Calculations on BaSrHfTiO6 (Pmmm, no. 47) (-3% uniaxial strain along [001], other dimensions held) with PBE0+D3(BJ) yield a calculated smallest valence-to-conduction band gap at the same k-point of 4.714 eV. Calculations on Ba2YNbO6 (Fm-3m) with r2SCAN yield a calculated smallest valence-to-conduction band gap at the same k-point of 3.528 eV. In the lab, Ba2YNbO6 (Fm-3m) shows a band gap of 3.8 eV (powder, diffuse reflectance). With LDA, we obtain for ordered Sn0.5Ge0.5O (P4/nmm, no. 129) a calculated smallest valence-to-conduction band gap at the same k-point of 1.875 eV. Calculations on wurtzite zinc sulfide (+2% biaxial strain in the (0001) plane, other dimensions held) with PBE0@PBE yield a calculated smallest valence-to-conduction band gap at the same k-point of 3.943 eV. When unstrained ZnS (2H, P63mc) is measured, the band gap is 3.91 eV (2 K, gap at Gamma).